{"formula": "OSr", "sg": "P63/mmc", "case": "hexagonal wurtzite as starting point", "expt.": "OSr (Fm-3m): band gap = 5.77 eV", "xc": "GW (G0W0 from r2SCAN)", "theoretical energy gap [eV]": 4.16}
{"formula": "Sb2SeTe2", "sg": "P21/m", "expt.": "Sb2SeTe2 (alloy, R-3m): band gap = 0.38 eV (4.2 K, infrared transmission)", "xc": "r2SCAN0", "theoretical energy gap [eV]": 1.07}